Calculated properties

crystal  space group  theory  remark  result  expt.
Ba2BiTaO6  R-3  HSE06 hybrid DFT  doubtful: the cell's symmetry or starting geometry may have kept it from a lower structure  theoretical minimum direct band gap 3.633 eV  Ba2BiTaO6 (R-3): band gap 3.2 eV (film, 40 nm, optical absorption)
BaIrGeO6  P312, #149  r2SCAN meta-GGA  -  cell length a 5.127 Å; c lattice constant 5.795 Å; ρ 6.269 g/cm³; mean nearest-neighbour distance 1.997 Å  -
In2BPAs2  Imm2  r2SCAN meta-GGA  -  formation energy per atom 0.00 eV per atom  -
CuGaCl4  I-4  PET-MAD-S 1.6 (machine-learned potential)  -  K0 11 GPa  -